Calculated properties

According to r²SCAN, trigonal zinc sulphide (P3m1, #156) (under biaxial strain of +1% in the (11-20) plane) (remark: without LO-TO splitting) has a highest zone-center phonon frequency of 337 cm-1. Experiment gives unstrained ZnS (F-43m) a highest zone-centre phonon of 277 cm⁻¹ (Raman scattering at room temperature).